First-principles data

KBaBiUO7 (space group Imma) by HSE06 -> atomic volume 16 Å3/atom
TiV2O7 (space group Cmmm) by r2SCAN+U -> atomic volume 15 Å3/atom
MnFe3O4 (space group P-1) by r2SCAN+U -> atomic volume 10 Å3/atom
MoOsB3 (space group P63mc) by r²SCAN -> atomic volume 10 Å3/atom
BaWNF5 (space group Cm) by HSE06 -> atomic volume 16 Å3/atom
Si2Te3 (space group P-31m) by r2SCAN+D4 -> atomic volume 28 Å3/atom
mercury(II) oxide (HgO) (space group F-43m) by r2SCAN+rVV10 -> atomic volume 18 Å3/atom [expt.: HgO (Imm2): volume = 16.13 Å³/atom (diffraction)]
La2PdThO6 (space group P4/mmm) by r²SCAN -> atomic volume 15 Å3/atom
Cs6PdGe2S8 (space group P-1) by rev-vdW-DF2 -> atomic volume 33 Å3/atom
K2Cu4O3 (space group I4/mmm) by r2SCAN+U -> atomic volume 17 Å3/atom
calcite-type gallium borate by r²SCAN -> atomic volume 9 Å3/atom [expt.: volume = 8.53 Å³/atom (100 K, diffraction)]
Mg2ZnSb2 (space group P3m1) by r²SCAN -> atomic volume 25 Å3/atom